Calculated properties

Compound & Space group & System & Theory & Remark & Result & experimental value \\
\hline
trigonal HfSi7C8 & P3m1 & - & PET-OMat-S (machine-learned potential) & - & atomic volume 11.2 Å^3/atom & - \\
trigonal CdZn3S2Se2 & P3m1 & at a pressure of 2 GPa & DFT (PBE) & without LO-TO splitting & highest-frequency Γ mode without LO–TO splitting 316 cm^-1 & - \\
trigonal Cu2GaInO4 & P-3m1 & - & MACE-MPA-0 (machine-learned potential) & - & lowest optical-branch frequency at the BZ center (negative for an imaginary mode) 44.71 cm^-1 & - \\
β-Si3N4 & - & relaxed from P63/m & SevenNet-l3i5 (machine-learned potential) & - & atomic volume 10.6 Å^3/atom & volume 10.39 Å³/atom (150 K, diffraction) \\
monoclinic Zn4S3O & Cm & +2.4% (010) biaxial strain & PBEsol+D3 & - & atomic volume 17.5 Å^3/atom & - \\
monoclinic PdIr3Ge4 & Pm & - & PET-OMat-S (machine-learned potential) & - & G_VRH 67.10 GPa; Hill-averaged Young's modulus 176.6 GPa; Hill-averaged Poisson ratio 0.316; polycrystalline longitudinal sound velocity 4.463 km s⁻¹; speed of sound (shear waves, polycrystal) 2.316 km s⁻¹; Debye characteristic temperature from elastic data 305.3 K & - \\
rhombohedral MgZn4O5 & R-3m & - & SevenNet-l3i5 (machine-learned potential) & without LO-TO splitting & highest-frequency Γ mode without LO–TO splitting 549 cm^-1 & - \\
rhombohedral InGaZnO4 & R3m & -2.4% (0001) biaxial strain & SevenNet-l3i5 (machine-learned potential) & - & atomic volume 11.8 Å^3/atom & - \\
monoclinic HfWO4 & Pc & - & DFT (PBE) & - & shortest W nearest-neighbour distance 1.996 angstrom; maximum distance from W to its first-shell neighbors 2.187 angstrom & - \\
tetragonal Ga5P3As2 & I-4m2 & - & PBEsol+D3(BJ) & - & E_form -0.32 eV/atom & - \\
tetragonal Ag2ClF & P4/mmm & - & SevenNet-l3i5 (machine-learned potential) & - & E_form -0.70 eV/atom & - \\
Nb & - & - & GFN1-xTB (tight binding) & - & atomic volume 19.1 Å^3/atom & volume 17.98 Å³/atom (diffraction) \\
monoclinic Cs2FeGaS4 & C2 & -1.5% (001) biaxial strain & SevenNet-l3i5 (machine-learned potential) & - & strain energy 1.136 meV atom⁻¹; mean in-plane stress σ_∥ (positive = tensile) -0.392 GPa & - \\
olivine-type LiFeAsO4 & - & - & DFT-LDA & - & magnetic moment 0.57 μB/atom & - \\
tetragonal Ca3Cu2FeO6 & P4/mmm & +1% (001) biaxial strain & DFT (PBEsol) & - & D(E) averaged from about 0.4 eV below to about 0.4 eV above E_F 0.312 states/eV per atom; spin polarisation near the Fermi level -44.95 %; maximum local spin moment 2.852 μ_B; strain energy 2.755 meV atom⁻¹; mean in-plane stress σ_∥ (positive = tensile) 4.140 GPa & - \\
stishovite (SiO2) & P42/mnm & - & BKS (force field) & - & atomic volume 7.6 Å^3/atom & volume 7.75 Å³/atom (diffraction) \\
trigonal In6As5N & P31m & -1.2% (0001) biaxial strain & DFT (PBEsol) & - & strain energy 3.190 meV atom⁻¹; mean in-plane stress σ_∥ (positive = tensile) -1.616 GPa & - \\
trigonal CsKHfF6 & P3m1 & -2.4% (0001) biaxial strain & DFT (PBEsol) & - & strain energy 4.002 meV atom⁻¹; mean in-plane stress σ_∥ (positive = tensile) -1.243 GPa & - \\
tetragonal NiSn3P4 & I-42m & at a pressure of 4 GPa & DFT (PBE) & - & atomic volume 22.3 Å^3/atom & - \\
K2PdC2 & P-3m1 & on the lattice of Rb2PdC2 & DFT (PBEsol) & - & ⟨d_NN⟩ 2.157 angstrom; average distance from the K site to its 12 nearest neighbors 3.495 angstrom & - \\
monoclinic YAlN2 & C2 & - & rSCAN & - & electron effective mass m* 0.67 m0 & - \\
monoclinic GaIn3O6 & Pm & +2% uniaxial deformation along [100] & optB88-vdW & - & calculated min. direct gap 1.022 eV & - \\
trigonal Zr3CN2 & P-3m1 & - & DFT (PBE) & - & D(E) averaged from about 0.2 eV below to about 0.2 eV above E_F 0.306 states/eV per atom; Drude plasma energy ħω_p averaged over directions 6.985 eV; ω_p (basal plane) 7.036 eV; intraband plasma frequency ω_p (E ∥ c) 6.883 eV; direction-averaged ρλ 8.924 10⁻¹⁶ Ω m²; basal-plane resistivity scaling figure of merit (ρ_0λ) 8.843 10⁻¹⁶ Ω m² & - \\
orthorhombic Pb5SSe4 & Immm & +3.6% uniaxial deformation along [001] & DFT (PBE) & - & atomic volume 29.9 Å^3/atom & - \\